DFT results

In the lab, In2W3O12 (Pbcn) shows a volume of 18.38 Å³/atom (diffraction). According to r²SCAN, In2W3O12 (P2/c) has a V/N of 12.4 Å^3/atom.

At the r2SCAN+rVV10 level, Sn9Si16O30S20 (C2) shows a V/N of 18.2 Å^3/atom.

According to r²SCAN, AlCsGe3O8 (P-1) has a V/N of 13.8 Å^3/atom.

According to HSEsol, PbLi2F6 (P321) has a V/N of 11.7 Å^3/atom.

At the PBE+U level, VMnNiO5 (C2/c) shows a V/N of 12.4 Å^3/atom.

Experiment gives AgTlTe (Pnma) a volume of 27.63 Å³/atom (diffraction). At the HSEsol level, AgTlTe (Pnma) shows a V/N of 27.1 Å^3/atom.

At the r2SCAN+rVV10 level, CdTl4Te3 (I4/mcm) shows a V/N of 30.5 Å^3/atom.

At the r²SCAN level, MnLiP (P4/nmm) shows a V/N of 15.8 Å^3/atom.

In experiments on CrAgSe2 (R3m), the volume is 20.74 Å³/atom (300 K, diffraction). According to r²SCAN, CrAgSe2 (Fd-3m) has a V/N of 19.8 Å^3/atom.

At the r²SCAN level, Ca5O8Cl2 (C2) shows a V/N of 15.4 Å^3/atom.

In the lab, Cs3NbSe4 (Pnma) shows a volume of 39.27 Å³/atom (293 K, diffraction). At the HSE level, Cs3NbSe4 (I-43m) shows a V/N of 42.1 Å^3/atom.

According to r2SCANh, Y2NH3 (P-3m1) has a V/N of 10.4 Å^3/atom.

At the HSE level, RaBaTh2O6 (Fm-3m) shows a V/N of 19.2 Å^3/atom.

At the r²SCAN level, Al8Co4Mn (I4/mmm) shows a V/N of 13.4 Å^3/atom.

According to GGA-PBE, FeSrF4 (I4/mcm) has a V/N of 15.4 Å^3/atom.

At the r²SCAN level, Ag2RuO6As (C2/m) shows a V/N of 13.4 Å^3/atom.